Simulation summary

Experiment gives KF (Fm-3m) a band gap of 11.0 eV.
Task: estimate the PBE+D3 result for carobbiite (KF).
Answer: calculated minimum vertical band gap 6.026 eV

Task: estimate the MACE-MPA-0 (machine-learned potential) result for Ga5N2P2As in Cm, monoclinic.
Answer: bulk elastic modulus 68 GPa

Task: estimate the PBE result for an ultrathin sheet of MoS2 (+1% uniaxial strain along the shortest lattice vector, other dimensions fixed) (remark: doubtful).
Answer: hole eff. mass (directional harmonic avg.) 2.729 mₑ

Task: estimate the r²SCAN result for SnWO5 in Cm (at 5 GPa).
Answer: d_max from W to its first coordination shell 2.100 Å and relative change in volume ΔV/V0 -3.777 %

Q: What does PET-OMAD-S (machine-learned potential) give for GeBiSbSe4 in I-4m2?
A: The ΔEf is -0.20 eV/atom.

Q: What does BLYP give for In2Al2PAs3 in R3m, rhombohedral ((11-20) biaxial strain, ε = -1.6%)?
A: The density of states N(E) averaged over approximately EF ± 0.2 eV is 0.439 states/eV per atom.

Task: estimate the LDA result for a sheet of ReMoTe4.
Answer: density of states N(E) averaged over approximately EF ± 0.2 eV 0.373 states/eV per atom

Task: estimate the PBEsol result for Al3PAs2 in Imm2, orthorhombic (uniaxial ε_[010] = +2%, ε⊥ = 0) (remark: without LO-TO splitting).
Answer: highest phonon wavenumber at q = 0 (without LO–TO splitting) 403 cm^-1

Q: What does HSE06@PBE give for Na2LiAg2F5 in Imm2, orthorhombic (under 3 GPa)?
A: The calculated minimum vertical band gap is 3.289 eV.

Q: What does PBEsol give for an ultrathin sheet of GeSb2Te4 (biaxially strained in plane by -1%)?
A: The strain energy is 1.623 meV per atom and the average in-plane stress (tensile positive) is -1.232 N/m.

When SnO2 (Pbcn) is measured, the band gap is 3.74 eV (film, optical transmission).
Task: estimate the r2SCAN+rVV10 result for scrutinyite-type SnO2.
Answer: calculated minimum vertical band gap 1.962 eV

Q: What does PET-MAD-S 1.6 (machine-learned potential) give for Nb2AlC MAX phase (remark: without LO-TO splitting)?
A: The highest phonon wavenumber at q = 0 (without LO–TO splitting) is 615 cm^-1.

Q: What does SevenNet-0 (machine-learned potential) give for HfZrCN in R3m, rhombohedral?
A: The volume per atom is 12.5 Å3/atom.

Q: What does HSEsol give for Pb2TiSnO6 in Pmm2, orthorhombic?
A: The calculated band-gap energy is 3.35 eV.

In experiments on V3Ge (Pm-3n), the formation enthalpy is -141.2 kJ/mol (cubic, 298 K).
Q: What does PBE give for A15 V3Ge in Pm-3n?
A: The ΔEf is -0.34 eV/atom.

Q: What does SevenNet-0 (machine-learned potential) give for MgHfB4 in Pmmm, orthorhombic?
A: The lowest zone-center optical phonon frequency (negative if imaginary) is 145.1 cm^-1.

Q: What does PBE give for PbSiGe2 in P3m1?
A: The volume per atom is 27.2 Å3/atom.

Task: estimate the PBEsol result for Co2PtNi2 in R3m (+3.6% biaxial strain in the (11-20) plane).
Answer: volume per atom 12.2 Å3/atom

Q: What does r²SCAN give for Li2HfF6 in P-31m, trigonal (remark: doubtful)?
A: The electron effective mass m* is 3.85 mₑ.

Task: estimate the PBEsol result for Cs2Pb2Cl5Br in Cmmm (+3% shear strain between [010] and [100]).
Answer: average nearest-neighbor distance 2.980 Å, minimum distance from Cl to its nearest neighbors 2.809 Å and d_max from Cl to its first coordination shell 2.836 Å

Q: What does PET-MAD-S 1.6 (machine-learned potential) give for a sheet of SnSSe?
A: The ΔEf is -0.44 eV/atom.

Task: estimate the PBE+U result for Ca2Mn2Ni5F18 in P-1, triclinic.
Answer: unit-cell parameter a 6.746 Å, unit-cell parameter b 7.185 Å and length of lattice vector c 7.701 Å

Q: What does PBE give for HfTi2VO8 in Cm, monoclinic?
A: The largest atomic spin magnetic moment is 1.044 Bohr magnetons.

Task: estimate the revPBE result for ordered Hf0.8Ti0.2C in R-3m, rhombohedral.
Answer: density of states N(E) averaged over approximately EF ± 0.2 eV 0.146 states/eV per atom

Task: estimate the HSE06@PBE result for MgZnSSe in R3m, rhombohedral.
Answer: calculated minimum vertical band gap 2.989 eV

Task: estimate the SevenNet-0 (machine-learned potential) result for Y2LuScO6 in P3m1, trigonal (remark: without LO-TO splitting).
Answer: highest phonon wavenumber at q = 0 (without LO–TO splitting) 574 cm^-1

Q: What does rVV10 give for ordered Sn0.625Ge0.375O in Imm2, orthorhombic?
A: The electron effective mass m* is 0.31 mₑ.

Q: What does PBE give for Fe2S3 in R-3c, rhombohedral?
A: The volume per atom is 13.8 Å3/atom.

Task: estimate the AM05+SOC result for Hf3AlC in Pm-3m, cubic (remark: doubtful: it includes the strain energy of another functional's geometry).
Answer: ΔEf -0.52 eV/atom

Q: What does r2SCAN+D3(BJ) give for W2SSe2Te in Cm (+2.4% shear strain between [001] and [010])?
A: The average nearest-neighbor distance is 2.496 Å, the minimum distance from S to its nearest neighbors is 2.409 Å and the d_max from S to its first coordination shell is 2.431 Å.

As measured, CoFe2O4 (Fd-3m) has a formation enthalpy of -1087.8 kJ/mol.
Q: What does rSCAN give for CoFe2O4 in F-43m, cubic (remark: doubtful: it includes the strain energy of another functional's geometry)?
A: The ΔEf is -1.44 eV/atom.

Task: estimate the rVV10 result for Al4TeSeS2 in P3m1, trigonal.
Answer: hole eff. mass (directional harmonic avg.) 0.313 mₑ